AuInSr in Pnma, No. 62 was studied in HSE06 hybrid DFT, where its mean atomic volume equals 26.6 Å^3/atom.
C₂₆H₁₂Br₄GaS₁₄ in P2₁/m, No. 11 (-0.8% biaxial strain parallel to (001)) was studied in r²SCAN+D3(BJ), where its mean atomic volume equals 15.7 Å^3/atom. In the lab, unstrained C26H12Br4GaS14 (P21/m) shows a volume of 16.26 Å³/atom (298 K, diffraction).